Computed values

We ran DFT (r2SCAN) on FePd3 (space group I4/mmm) and found that its magnetic moment per atom is 1.04 μB per atom. Experiment gives FePd3 (Pm-3m) a saturation moment per atom of 1.1 μB (magnetic induction).
When PdZr2AsTe2 (space group R3m, #160) is calculated with DFT (r2SCAN), the magnetic moment per atom is 0.00 μB per atom.